Compound  Space group  System  Theory  Remark  Result  observed
ThSbS  P4/nmm, #129  -  GGA-PBEsol  doubtful  electronic DOS in a window of about ±0.2 eV centered on the Fermi energy 0.452 states/eV per atom  -
NbMnB4  Pmmm, #47  +3% uniaxial strain along [010]  DFT-LDA  -  electronic DOS in a window of about ±0.4 eV centered on the Fermi energy 0.454 states/eV per atom; highest spin magnetic moment among all atomic sites 1.759 μ_B  -
Li2Fe2CS  P4mm, #99  -  GGA-PBEsol  -  ΔHf -0.38 eV/atom  -
2H-vanadium(IV) selenide  -  on the lattice of TaSe2  DFT-LDA  -  magnetic moment per atom 0.27 μ_B/atom  -
Ag2FeF5  I41/amd  -  PBE+U  -  highest spin magnetic moment among all atomic sites 4.310 μ_B  -
Sc2O2Te  I4/mmm, #139  +2% uniaxial strain along [001]  HSE  -  calculated Eg 0.56 eV  -
BaTiNi2Sb2  R3m, #160  -2% uniaxial strain along [0001]  GGA-PBEsol  -  volume 21.7 Å³/atom  -
GeBi2Sb2Te7  P3m1, #156  -  GGA-PBEsol  doubtful: the gap is so narrow that the bands may be inverted  reciprocal of the direction-averaged inverse hole effective mass 0.071 m_0  -
rhodium monogermanide  Pm-3m, #221  -  DFT-LDA  -  electronic DOS in a window of about ±0.2 eV centered on the Fermi energy 1.097 states/eV per atom; average vF 3.653 10⁵ m/s  -
La2ScAlO6  P4/mmm, #123  -  GGA-PBEsol  -  calculated Eg 2.91 eV  -
wurtzite magnesium monoxide  -  +2% biaxial strain in the (10-10) plane, other dimensions held  GGA-PBE  without LO-TO splitting  highest Γ-point phonon frequency 506 1/cm  unstrained MgO (rocksalt, Fm-3m): highest zone-centre phonon = 396 cm⁻¹ (single crystal, 300 K, infrared spectroscopic ellipsometry)
Cu3PdN  Pm-3m, #221  -  GGA-PBE  -  volume 11.7 Å³/atom  -
moly disulfide  -  two-dimensional (2D) nanosheet  MACE-MPA-0 (machine-learned potential)  -  lowest Γ-point phonon frequency excluding acoustic modes (imaginary reported as negative) 253.8 1/cm  -
VPtTe4  C2/m, #12  -1.5% uniaxial strain along [001]  PBE+D3(BJ)  -  volume 24.5 Å³/atom  -
In2WO6  P42/mnm  -2% biaxial strain in the (001) plane  PET-MAD-S 1.6 (machine-learned potential)  -  volume 12.0 Å³/atom  -
hexagonal close-packed elemental tantalum  -  -  GGA-PBE  -  density 16.04 g/cc; mean NN distance 2.901 Å; lattice parameter along the a axis 2.901 Å; lattice constant c 5.141 Å; average Ta-site bond length (12 nearest neighbors) 2.984 Å  Ta (cubic, Im-3m): density = 16.6 g/cm³